anatase TiO2 (I4_1/amd, No. 141) | r²SCANh | volume 11.3 Å³ per atom [measured: volume 12.01 Å³/atom (diffraction)]
YBi2O4I (P4/mmm) | HSE | volume 18.4 Å³ per atom [measured: volume 18.14 Å³/atom (diffraction)]